Compound; Symmetry; Case; Functional; Remark; Computed energy gap [eV]; lab value
monoclinic AsNO; Cc; fixed PNO cell; GW (G0W0 from r2SCAN); -; 4.9; -
tetragonal GaWO4F; P4/nmm; -; HSE06 hybrid DFT; -; 5.1; -
rhombohedral InAl3N3As; R3m; +1.5% equibiaxial strain in (0001), other strain components zero; HSE12s+SOC; -; 0.0; -
rhombohedral ScAuTe2; R-3m; -; r2SCANh; -; 1.1; -
tetragonal CaZn4Se5; I-4m2; -; GGA-PBEsol; -; 1.3; -
MnP2; P6/mmm; -; WC; not the ground state; 0.0; -
8H-SiC; -; +0.5% (0001) biaxial strain; HSE12s; -; 2.7; unstrained SiC (8H, P63mc): band gap 2.86 eV (indirect, exciton gap)
orthorhombic InBSb2; Pmm2; -; GGA-PBEsol; -; 0.0; -
monoclinic ordered Cs1.5Rb0.5AuSb; Pm; -; r2SCAN+SOC; -; 1.2; -
hexagonal TaAuAl; P6_3/mmc; -; GGA-PBEsol; -; 0.0; -
cubic Sr3ZnO; Pm-3m; fixed Ca3ZnO cell; DFT-LDA; -; 0.0; -
rhombohedral KAgCl2; R-3m; -; HSE06 hybrid DFT; -; 4.9; -
Cu4TiTe4; I-42m; +1.5% uniaxial strain along [110], other dimensions held; GLLB-SC; -; 1.6; -
hexagonal ZrCuGa; P-6m2; -; HSE06 hybrid DFT; -; 0.0; -
trigonal SrMgSbH; P3m1; -; r2SCAN meta-GGA; -; 1.9; -
CdZnSe2; R3m; -; DD-RSH-CAM; -; 1.9; CdZnSe2 (alloy, F-43m): band gap 2.1 eV (experimental value quoted from Adachi's 2009 compilation)
monoclinic NaLiSrBr4; Cm; P = 2 GPa; DD-RSH-CAM; -; 7.3; -
2H-WTe2; -; -; evGW0@r2SCAN; -; 1.2; WTe2 (1T', 6-layer polytype): band gap 0.06 eV (quantum spin Hall monolayer on bilayer graphene/6H-SiC, scanning tunneling spectroscopy)
WNiSi2; Cm; -; MVS; -; 0.0; -
tetragonal CdAs2; I4_122; -; GGA-PBEsol; -; 0.3; band gap 1.0 eV (approximate value, crystalline)
trigonal GaAl3N3As; P3m1; -1.6% (0001) biaxial strain; HSE06 hybrid DFT; -; 0.0; -
hexagonal ZnSe; P6_422; -; LAK; -; 1.8; ZnSe (F-43m): band gap 2.7 eV (bulk)
AlCdPt2In2; P-4m2; -; r2SCAN meta-GGA; -; 0.0; -
trigonal LaGa3Al2; P-3m1; -; HSE06 hybrid DFT; -; 0.0; -